Calculated properties

TaO(AsO4) (Pnma); r2SCAN; high-frequency dielectric constant ε∞ (r2SCAN) 3.54
Ba2Pt2Zn (Immm); PBE; formation enthalpy -0.67 eV atom⁻¹
Cs2NaLaBr6 (cesium sodium lanthanum bromide) (I4/m); r2SCAN; net magnetic moment μ 0.00 μB/atom
HfSiAs (P4/nmm); r2SCAN; volumetric mass density 8.82 g/cm³; atomisation energy per atom 5.38 eV atom⁻¹; electronic DOS g(EF) 0.301 per eV per atom
WS2 with 30% WSe2, doped with 10^20.6 cm⁻³ Ta, grown at 1100 °C with anion share 0.7; HSE06 defect energies with mass action (remark: in holes, at the solubility limit); doping limit in cm⁻³ (log10) 20.84
germanium (dopant: gallium, concentration: 10^19.92 atoms/cm³, growth temperature: 900 °C); VASP (PBEsol) (remark: in holes, at the solubility limit); doping limit in cm⁻³ (log10) 20.96
Zr2Ir2Zn (Immm); r2SCAN; formation enthalpy -0.79 eV atom⁻¹
singly positively charged ClV defect in cubic SiC with Sn on both a side site and a back site at a strain of (0%, +2%, −2%); our DFT code (PBE, 216 sites); longitudinal zero-field splitting 850.9 MHz; a_iso(¹³C) at C1 91.6 MHz; ¹³C hyperfine dipole–dipole term b at the C1 position 18.7 MHz
BaY2Se4 (Pnma); r2SCAN+rVV10; mean atomic volume 28.7 A^3/atom
Ta2NbCl7 (I4/mmm); HSE06; calculated bandgap energy 1.21 eV
K2NaBiBr6 (P2_1/c); r2SCAN; volumetric mass density 3.87 g/cm³; atomisation energy per atom 2.82 eV atom⁻¹
dissolved hydrogen in rhodium containing 2000 parts per million iridium and held at 150 °C and −1.5 GPa; VASP (PBEsol) (remark: positive pressure is hydrostatic tension); migration energy 0.566 eV; binding energy to the trap -0.00733 eV; log₁₀ of the effective diffusivity D_eff in m²/s -13.05; decimal logarithm of the effective Sieverts solubility in mol·m⁻³·Pa^(−1/2) -1.60
Si: silicon with 1 As added and 3 Si removed, in charge state −2, structure 36f8e9; our DFT code (PBEsol); E_rel (start = 0) 0.00 eV
SrAuSi (P213); r2SCAN; formation enthalpy -0.68 eV atom⁻¹
K2B4N4S (P6_3/mmc); r2SCAN; net magnetic moment μ 0.00 μB/atom
4H polytype of SiC containing 10^19.1 B dopant atoms/cm³ after growth at 1550 °C in a 10^−1 bar hydrogen ambient with anion share 1; our DFT code (r2SCAN) (remark: hydrogen from H2 or its compound with the anion, whichever gives it the lower chemical potential); log10 of the free hole concentration p in cm⁻³ 18.30; log₁₀ of the solute saturation concentration in cm⁻³ 18.88; dopant supersaturation 0.152 eV
CaPoO3 (Pnma); HSE06; calculated bandgap energy 1.76 eV
Sr3O(CO4) (I4/mcm); r2SCAN; formation enthalpy -2.62 eV atom⁻¹
Cs2ICl (Fm-3m); HSE06; calculated Eg^dir 5.72 eV
Th2BiSb3 (P-4m2), (110) surface; r2SCAN+rVV10; γ_surf 0.99 J/m²
CaTiCl6 (P312); rev-vdW-DF2; volumetric mass density 2.32 g/cm³; energy above the lowest-energy combination of other phases 27 meV per atom
Pt5PbP (P4/mmm), (001) face; r2SCAN; γ_surf 0.99 J/m²
TbNiBi (F-43m), (110) surface; learned potential, on a structure that it relaxed and DFT didn't; MLIP adsorption energy E_ads of H at the MLIP-relaxed geometry -0.85 eV; E_ads(CH3) from MLIP relaxation -0.12 eV; adsorption energy difference E_ads(H) − E_ads(CH3) from MLIP relaxations -0.73 eV
Nb3S4 (P6_3/m); PBE; formation enthalpy -1.15 eV atom⁻¹
NaYPo2 (I4_1/amd); r2SCAN+rVV10; net magnetic moment μ 0.00 μB/atom
Cs3Rh6Pb10 (R-3m), (0001) face; PBE; γ_surf 0.03 J/m²
Al recoil in GaP under −1% strain; VASP (LDA); threshold displacement energy 9.61 eV; Frenkel-pair formation energy EFP 5.03 eV; return barrier 0.567 eV; pair relaxation volume -5.85 Å3
AcIrGaSn2 (P4/nmm); BEEF-vdW; net magnetic moment μ 0.00 μB/atom
monoclinic silicon arsenide; HSE06+D3; calculated Eg^dir 1.25 eV; volumetric mass density 4.04 g/cm³; energy above the lowest-energy combination of other phases -32 meV per atom; vs measured: band gap = 1.45 eV (powder, diffuse reflectance), density = 3.76 g/cm³
WS2:Ta ([Ta] = 10^20.6 cm⁻³, growth temperature 1100 °C, anion share 0.7); VASP (PBEsol with hybrid band edges); log10 of the free hole concentration p in cm⁻³ 20.60; dopant supersaturation 0.0213 eV
RhSn (Pm-3m), (211) face; r2SCAN+rVV10; electron work function 4.67 eV
LiGa2Te4 (P-3m1), (0001) face; r2SCAN; electron work function 4.77 eV